Simulation summary

r2SCAN+U gives Gd6PuO12 (R-3) a volume of 15 Å³ per atom.

r2SCAN+rVV10 gives CaBiBS4 (C2/m) a volume of 23 Å³ per atom.

r2SCAN gives K2Cr2HAsO10 (P32) a volume of 16 Å³ per atom. In experiments on K2Cr2HAsO10 (P32), the volume is 15.61 Å³/atom (296 K, diffraction).

r2SCAN+rVV10 predicts that (H3O)BF4 (P-1) has a volume of 9 Å³ per atom. Experimentally, (H3O)BF4 (P-1) has a volume of 9.84 Å³/atom (diffraction).

r2SCAN predicts that KHg(OCN)3 (Pnma) has a volume of 16 Å³ per atom. As measured, it has a volume of 16.33 Å³/atom (diffraction).

r2SCAN predicts that NaOsO2F2 (P21/c) has a volume of 13 Å³ per atom.

r2SCAN+U+rVV10 gives Co2RhBr8 (C2/m) a volume of 28 Å³ per atom.

r2SCAN gives Hf2Ti4TaNb2 (P-1) a volume of 19 Å³ per atom.

r2SCAN+U+rVV10 predicts that Cs2KMoCl6 (Fm-3m) has a volume of 31 Å³ per atom.

r2SCAN+U gives AcMgPuO6 (P312) a volume of 15 Å³ per atom.

r2SCAN+U gives Sr4TiMo3O12 (P2/m) a volume of 13 Å³ per atom.

r2SCAN predicts that SrYAu2Ga4 (Amm2) has a volume of 20 Å³ per atom.

r2SCAN+U+rVV10 gives MgCrCl4 (C2/c) a volume of 22 Å³ per atom.

r2SCAN gives Ac2PtN2 (I4/mmm) a volume of 20 Å³ per atom.

r2SCAN+rVV10 gives RbBiP2S6 (P21) a volume of 25 Å³ per atom.

r2SCAN+U predicts that Cr2RhPuO8 (Cmmm) has a volume of 11 Å³ per atom.

r2SCAN gives LaCdAsO (P4/nmm) a volume of 21 Å³ per atom.

r2SCAN predicts that Cs3Na2CuF9 (P-3m1) has a volume of 17 Å³ per atom.

r2SCAN+rVV10 predicts that (C4H10O2N)Cl·H2O (P1) has a volume of 9 Å³ per atom. Experiment gives it a volume of 9.24 Å³/atom (110 K, diffraction).

r2SCAN predicts that MoFeB2 (Amm2) has a volume of 9 Å³ per atom.

r2SCAN+rVV10 predicts that C24H22ClNO3 (P1) has a volume of 9 Å³ per atom.

r2SCAN gives Sc2HfRh3 (Cmmm) a volume of 17 Å³ per atom.

r2SCAN gives Y2Co12Si7 (P-6) a volume of 12 Å³ per atom.

r2SCAN gives RbGe (I41/acd) a volume of 35 Å³ per atom. In the lab, RbGe (P-43n) shows a volume of 35.92 Å³/atom (296 K, diffraction).

r2SCAN+rVV10 gives Ca3In2Bi4 (Pnnm) a volume of 32 Å³ per atom.

r2SCAN+rVV10 gives LiIn5Cl6 (C2/m) a volume of 27 Å³ per atom.

r2SCAN+rVV10 gives Cs3Cd2PuCl9 (P-3m1) a volume of 31 Å³ per atom.

r2SCAN predicts that Sc2IrPt3Sn4 (P-4m2) has a volume of 21 Å³ per atom.

r2SCAN predicts that Ti2Ni5Rh (Pbam) has a volume of 12 Å³ per atom.

r2SCAN gives Mg9In4 (I4/m) a volume of 22 Å³ per atom.

r2SCAN+rVV10 gives Tl2BaPaSe4 (P2/m) a volume of 32 Å³ per atom.

r2SCAN+rVV10 predicts that Tl3CeBi2S6 (C2/m) has a volume of 27 Å³ per atom.